Computed values

Task: estimate the HSE06 result for ordered YGa₀.₅Al₀.₅N₂ (space group No. 12) (-0.5% uniaxial deformation along [010]).
Answer: V/N 11.6 A^3/atom

Task: estimate the PBEsol result for Al₇As₃Bi₄ (space group No. 160).
Answer: V/N 27.8 A^3/atom

Task: estimate the PBEsol result for AsLiSeTe (space group No. 8).
Answer: V/N 22.6 A^3/atom

Q: What does PBEsol give for Al₄CrFe₅ (space group No. 123) (+0.75% uniaxial deformation along [001])?
A: The V/N is 11.3 A^3/atom.

Q: What does HSE06 give for As₂CuNiSr₂ (space group No. 187)?
A: The V/N is 22.0 A^3/atom.

Task: estimate the r2SCAN result for Cs₂I₆NaV (space group No. 164).
Answer: V/N 43.2 A^3/atom

Task: estimate the MACE-MPA-0 (machine-learned potential) result for In₄IrSc₅ (space group No. 123) (+0.5% isotropic strain within the (001) plane).
Answer: V/N 21.6 A^3/atom

Q: What does HSE06 give for dinickel orthosilicate spinel (at 10 GPa)?
A: The V/N is 8.9 A^3/atom.
In experiments on Ni2SiO4 (Fd-3m) at ambient pressure, the volume is 9.30 Å³/atom (293 K, diffraction).

Task: estimate the PBEsol result for Na4WO5 (space group I4).
Answer: V/N 12.6 A^3/atom

Q: What does PBEsol give for AlAu₂BaSn (space group No. 129) (at 2 GPa)?
A: The V/N is 23.2 A^3/atom.

Task: estimate the LDA result for As₃PSe₂Te₄ (space group No. 8).
Answer: V/N 25.1 A^3/atom

Task: estimate the r2SCAN result for CGeSi₆Sn₄ (space group No. 1) (at 4 GPa).
Answer: V/N 21.5 A^3/atom

Task: estimate the PBEsol result for barium difluoride (BaF₂) (space group No. 129).
Answer: V/N 17.7 A^3/atom
Measurements on BaF2 (Fm-3m) find a volume of 19.86 Å³/atom (diffraction).

Task: estimate the r2SCAN result for Be₃S₅Se₂Zn₄ (space group No. 160).
Answer: V/N 18.2 A^3/atom

Q: What does PBEsol give for ZrSi4C5 (space group R3m)?
A: The V/N is 11.4 A^3/atom.

Task: estimate the HSE06 result for Ca₂Sb₂SeSr₂ (space group No. 139).
Answer: V/N 34.9 A^3/atom

Task: estimate the HSE06 result for Ag₂AuCoIn₂ (space group No. 115).
Answer: V/N 18.7 A^3/atom

Task: estimate the PET-MAD-S 1.6+D3(BJ) (machine-learned potential) result for krypton (Kr) (space group No. 194).
Answer: V/N 47.0 A^3/atom

Q: What does r2SCAN give for IrLa₄O₇ (space group No. 12) (-3% uniaxial deformation along [010])?
A: The V/N is 15.4 A^3/atom.

Task: estimate the PBEsol result for Si₄VW₂Zr (space group No. 12).
Answer: V/N 15.2 A^3/atom

Task: estimate the r2SCAN result for ordered LaAs₀.₅Sb₀.₃₇₅P₀.₁₂₅ (space group No. 139) (+1.5% uniaxial deformation along [001]).
Answer: V/N 31.9 A^3/atom

Q: What does PET-MAD-S 1.6 (machine-learned potential) give for BeCdHgS₃ (space group No. 8)?
A: The V/N is 21.2 A^3/atom.

Task: estimate the r2SCAN result for Cr₄MgMo (space group No. 216).
Answer: V/N 13.1 A^3/atom

Task: estimate the r2SCAN result for W4Al3 (space group I4/mmm).
Answer: V/N 15.4 A^3/atom

Task: estimate the r2SCAN+rVV10 result for Freon 13 (CClF₃) (space group No. 36) (at 3 GPa).
Answer: V/N 12.8 A^3/atom

Task: estimate the r2SCAN result for Ag₂Bi₂O₄Se₂Zr (space group No. 139) (-0.75% isotropic strain within the (001) plane).
Answer: V/N 16.5 A^3/atom

Task: estimate the PBEsol result for AgCo₂Ti (space group No. 123).
Answer: V/N 12.6 A^3/atom

Task: estimate the r2SCAN result for BaRb₂Se₄Sn₂ (space group No. 12).
Answer: V/N 34.8 A^3/atom

Q: What does rev-vdW-DF2 give for Se₂SnTe₂Zr (space group No. 164)?
A: The V/N is 28.6 A^3/atom.

Task: estimate the HSE06 result for fergusonite lutetium orthotantalate (space group No. 15) (+1% isotropic strain within the (001) plane).
Answer: V/N 12.1 A^3/atom
Experiment gives unstrained LuTaO4 (P2/c) a volume of 11.92 Å³/atom (diffraction).

Q: What does r2SCAN give for LuVBiO (space group Pmma)?
A: The V/N is 21.0 A^3/atom.

Q: What does PET-OMat-S (machine-learned potential) give for Cr3Au5 (space group Cmmm) (+1.5% biaxial strain in the (001) plane) (remark: not the ground state)?
A: The V/N is 17.4 A^3/atom.